Computed values

With HSEsol, we obtain for orthorhombic MgP2 in Pna2_1 a theoretical electronic band gap of 1.95 eV.
Calculations on tetragonal Zn2OSe in I-42d with HSE06 yield a theoretical electronic band gap of 1.83 eV.
With DD-RSH-CAM with spin-orbit coupling, we obtain for rhombohedral Mg4HgS5 in R3m a theoretical electronic band gap of 3.14 eV.
With r2SCAN, we obtain for trigonal Fe2AlO6 in P321 a theoretical electronic band gap of 0.00 eV.
With r2SCANh, we obtain for monoclinic Ca7ZnGe16O40 in Cm a theoretical electronic band gap of 4.56 eV.
With r2SCAN, we obtain for rhombohedral LaAl3Ge3 in R-3 a theoretical electronic band gap of 0.00 eV.
Calculations on monoclinic InGa2As3 in Cc (start: r²SCAN) with GW (G₀W₀@r2SCAN) yield a theoretical electronic band gap of 1.02 eV.
Calculations on orthorhombic In5As3Se3 in Pmm2 with DD-RSH-CAM with spin-orbit coupling yield a theoretical electronic band gap of 1.03 eV.
Calculations on trigonal MoCrBe4 in P-3m1 with r2SCAN yield a theoretical electronic band gap of 0.00 eV.
With r2SCAN+rVV10, we obtain for hafnium indium carbide MAX phase in P6_3/mmc a theoretical electronic band gap of 0.00 eV. When it is measured, the band gap is 0 eV (211 MAX phase, a metal, no gap).
Calculations on Cd4ZnSe5 in R3m with G0W0 with spin-orbit coupling yield a theoretical electronic band gap of 1.67 eV.
Calculations on tetragonal Ag2MgSnS4 in I-42m with HSE06 yield a theoretical electronic band gap of 1.70 eV.
With r2SCAN, we obtain for half-Heusler lithium zinc arsenide a theoretical electronic band gap of 1.22 eV. Experimentally, LiZnAs (F-43m) has a band gap of 1.51 eV (300 K, optical absorption edge).
With r2SCAN, we obtain for hexagonal molybdenum disulfide (MoS2) in P6_3/mmc a theoretical electronic band gap of 1.16 eV.
Calculations on monoclinic Zn2HfO4 in C2/m with an optimally tuned hybrid with spin-orbit coupling yield a theoretical electronic band gap of 5.42 eV.
Calculations on CaAu2O4 in I41/a with HSE06 yield a theoretical electronic band gap of 3.44 eV.